Computed values

Task: estimate the HSE result for Ge2 Li1 S1 (P-3m1, no. 164).
Answer: theoretical least direct gap 0.73 eV and density 3.69 g/cm³

Task: estimate the r2SCAN+rVV10 result for Na1 O3 Rb1 Si1 (P2_1, no. 4).
Answer: energy above competing phases 11 meV/atom

Q: What does r²SCAN give for Cu2ZnTiTe4 (copper zinc titanium telluride) (Pmn2_1, no. 31)?
A: The net magnetic moment is 0.00 μB/atom.

Q: What does HSE give for AcGaO3 (actinium gallium oxide) (R-3c, no. 167)?
A: The formation energy is -2.78 eV/atom.

Task: estimate the HSE result for Bi1 Ca1 Cl1 O2 (P2_1/m, no. 11).
Answer: theoretical band gap 4.72 eV

Task: estimate the HSE result for Os1 S1 Te1 (Pmn2_1, no. 31).
Answer: theoretical band gap 1.43 eV

Q: What does r²SCAN give for LaZn11 intermetallic (I4_1/amd, no. 141)?
A: The formation energy is -0.27 eV/atom.
In the lab, it shows a formation enthalpy of -256.8 kJ/mol (powder, 298 K, solution calorimetry in liquid tin).

Task: estimate the r2SCAN+rVV10 result for C1 Cd3 N1 Sc3 (P3m1, no. 156).
Answer: net magnetic moment 0.00 μB/atom

Task: estimate the GGA-PBEsol result for LaAc2Bi3Te2 (I4/mmm) (wavelength: 633, thickness: 10).
Answer: chroma C* 5, share of sunlight that a flat surface absorbs 53 %, share of daylight that a film 10 nm thick passes 32 % and width of the hyperbolic range of photon energy 0.87 eV

Q: What does r²SCAN give for BaHgS2 (barium mercury sulfide) (Pmc2_1, no. 26)?
A: The theoretical least direct gap is 1.52 eV.

Task: estimate the GGA-PBE result for CaTlGa intermetallic (P-6m2, no. 187).
Answer: density 6.79 g/cm³, energy above competing phases 45 meV/atom, cohesive energy 2.55 eV/atom and states at Fermi level 0.20 per eV per atom

Q: What does r²SCAN give for ordered Ge0.2Si0.8C (I-4, no. 82)?
A: The net magnetic moment is 0.00 μB/atom.

Q: What does r2SCAN+rVV10 give for Br1 F5 (Cmc2_1, no. 36)?
A: The net magnetic moment is 0.00 μB/atom.

Task: estimate the r2SCAN+rVV10 result for (NO2)ClF6 (Cmmm).
Answer: formation energy -0.60 eV/atom

Q: What does r²SCAN give for SrTi2SnO6 (strontium titanium tin oxide) (R3m, no. 160)?
A: The theoretical Kane energy of the transition across the least direct gap is 0.07 eV.

Task: estimate the r²SCAN result for hieratite (K2SiF6).
Answer: formation energy -3.42 eV/atom
In the lab, it shows a formation enthalpy of -2956 kJ/mol (298.15 K, National Bureau of Standards evaluated thermochemical data).

Q: What does r²SCAN give for Ti2Os intermetallic (I4/mmm, no. 139)?
A: The formation energy is -0.53 eV/atom.

Q: What does HSE give for Cu4 I2 S1 (P2_1, no. 4)?
A: The theoretical band gap is 2.15 eV.

Task: estimate the r²SCAN result for NaAlO2 (sodium aluminum oxide) (P4/nmm, no. 129).
Answer: electronic permittivity 2.57, lowest optical vibration at Γ 156 cm⁻¹, highest vibration at Γ, with the longitudinal shift 975 cm⁻¹ and total width of the hyperbolic ranges 421 cm⁻¹

Q: What does r²SCAN give for SmVO4 (I41/a)?
A: The static dielectric constant is 15.0.
In experiments on SmVO4 (I41/amd), the static permittivity is 11.7 (polycrystal, 96% dense, microwave dielectric measurement).

Task: estimate the time-dependent LDA result for tetragonal Mo2B.
Answer: main peak of electron energy loss by TDDFT 25.3 eV

Q: What does r²SCAN give for B1 Li1 O4 Zn2 (I-42m, no. 121)?
A: The net magnetic moment is 0.00 μB/atom.

Q: What does HSE give for KNaTiO3 (potassium sodium titanium oxide) (C2/c, no. 15)?
A: The formation energy is -2.54 eV/atom.

Task: estimate the r²SCAN result for YCuGe2 (yttrium copper germanide) (Cmcm, no. 63).
Answer: formation energy -0.56 eV/atom

Task: estimate the r²SCAN result for CsCd4As3 (cesium cadmium arsenide) (P4/mmm, no. 123).
Answer: density 5.96 g/cm³, energy above competing phases -14 meV/atom and cohesive energy 2.06 eV/atom

Task: estimate the the Wannier-Mott model (on r2SCAN's masses and permittivity) result for Ge1 Hg2 Te4 (I-4, no. 82).
Answer: radius of the exciton by the Wannier-Mott model 160.0 Å and binding energy of the exciton by the Wannier-Mott model 0.003 eV

Task: estimate the r2SCAN+rVV10 result for CaAl2Sb2 (calcium aluminum antimonide) (R-3m, no. 166).
Answer: net magnetic moment 0.00 μB/atom

Task: estimate the r2SCAN+rVV10 result for RbAu intermetallic (Cmcm, no. 63).
Answer: density 6.78 g/cm³, energy above competing phases -4 meV/atom and cohesive energy 2.58 eV/atom
In experiments on RbAu (CsCl type, Pm-3m), the density is 6.78 g/cm³.

Task: estimate the GGA-PBE result for LuPd4Al4 intermetallic (P4/mmm, no. 123).
Answer: formation energy -0.81 eV/atom

Task: estimate the r²SCAN result for ordered LiIn1.5Al0.5 (Pmma, no. 51).
Answer: volume 20.9 Å³/atom

Task: estimate the r²SCAN result for Ba1 Cu1 Fe1 O5 Sm1 (P4mm, no. 99).
Answer: formation energy -2.42 eV/atom

Q: What does GGA-PBEsol give for Li2Cd2In intermetallic (R3m, no. 160) (wavelength: 300, thickness: 10)?
A: The least plasma energy over polarisations is 5.11 eV, the ratio of the second-greatest to the greatest of the three principal plasma energies is 1, the reflectance at 300 nm is 76 %, the plasmonic quality −ε1/ε2 at 300 nm is 2.14, the lightness L* is 86 and the redness a* is 3.